Computed values

Crystal	Symmetry	System	Functional	Average volume per atom [Å3/atom]	observed
NaAgTlAlS₄	I4̄	-	DFT (PBEsol)	23.9	-
NaBaVF₆	P312	(0001) biaxial strain, ε = -0.5%	DFT (PBEsol)	16.3	-
Fr₉SbAs₂	Immm	-	r2SCAN meta-GGA	49.4	-
β-Cr2N	P-31m	-	MACE-MPA-0 (machine-learned potential)	9.3	volume = 9.97 Å³/atom (diffraction)
Mn₂IrCo₂PdAl₂	Pmmm	-	SevenNet-l3i5 (machine-learned potential)	13.2	-
Y₂AgCd	P4/mmm	(001) biaxial strain, ε = +1.2%	r2SCAN meta-GGA	25.2	-
BaZnIn6	P4/mmm	-	HISS+SOC	27.4	-
cinnabar (HgS)	P3₂21	at 2 GPa	DFT-LDA	19.7	HgS (P3221) at ambient pressure: volume = 23.55 Å³/atom (diffraction)